C17H14O (P-1)
functional: HSE
calculated band gap: 2.68 eV

ScSnTe3 (P21/m, #11)
functional: HSE
calculated band gap: 0.00 eV

Tm2CBrCl (P3m1, #156)
functional: r²SCAN+rVV10
remark: 4f levels left out
calculated band gap: 1.16 eV

Cs3Er2NpS6 (C2/m, #12)
functional: HSE
remark: 4f levels left out
calculated band gap: 1.81 eV

La10Bi8O27 (P1)
functional: HSE
calculated band gap: 2.22 eV

Zr4VNi4P4 (I4/m, #87)
functional: r²SCAN
calculated band gap: 0.00 eV

CsAuSiSe3 (C2/m, #12)
functional: HSE
calculated band gap: 2.33 eV

Li5AgSe3 (C2/c, #15)
functional: HSE
calculated band gap: 2.82 eV

SrCu2S2 (I41/amd, #141)
functional: HSE
calculated band gap: 3.07 eV

Cs4K2CuSi2O8 (P42/mnm, #136)
functional: HSE
calculated band gap: 3.66 eV

PbSeCl (C2/m, #12)
functional: HSE
calculated band gap: 1.72 eV

K2Th2SnTe6 (C2/m, #12)
functional: r²SCAN+rVV10
calculated band gap: 1.78 eV

PdPt6Ge (Fmmm)
functional: r²SCAN
calculated band gap: 0.00 eV

CaMg2Ru (Cmcm, #63)
functional: r²SCAN
calculated band gap: 0.00 eV

PbTa3S6 (P63/mcm, #193)
functional: r²SCAN
calculated band gap: 0.00 eV
experimental value: band gap 0 eV (a metal, no gap)

C4H10Cl2N6O4Zn (P21/c, #14)
functional: HSE
calculated band gap: 6.12 eV

Mg2VO4 (I41/amd, #141)
functional: GW (G0W0 from HSE06)
calculated band gap: 3.39 eV

CsRbRe2O8 (R-3m, #166)
functional: HSE
calculated band gap: 5.97 eV

Gd2ICl5 (Pm)
functional: HSE
calculated band gap: 3.75 eV

KNiPuS3 (Cmcm, #63)
functional: HSE
calculated band gap: 0.00 eV

Cu2Ge(PO4)2(OH)2·4H2O (P21/c)
functional: HSE
calculated band gap: 4.65 eV

Ce3AgS6 (Cmc21, #36)
functional: r²SCAN
calculated band gap: 0.17 eV

K3ReO4 (I-42m, #121)
functional: HSE
calculated band gap: 3.44 eV

Bi4CoFe3O8(AsO4)4 (P-1, #2)
functional: HSE
calculated band gap: 0.00 eV

CsAg2TcCl8 (P-1)
functional: HSE
calculated band gap: 0.58 eV

Ra(BF4)2 (C2/m)
functional: HSE
calculated band gap: 10.41 eV

Rb2Ba2UO6 (C2/m, #12)
functional: HSE
calculated band gap: 4.13 eV

FrCuF5 (Immm, #71)
functional: HSE
calculated band gap: 2.50 eV

Ca2TiTaO6 (C2/m, #12)
functional: HSE
calculated band gap: 1.62 eV

WN (Cm, #8)
functional: HSE
calculated band gap: 0.00 eV

Sr3Th3PuN8 (R-3m, #166)
functional: HSE
calculated band gap: 1.71 eV

Na2LaCeSe4 (P2/m, #10)
functional: HSE
calculated band gap: 2.86 eV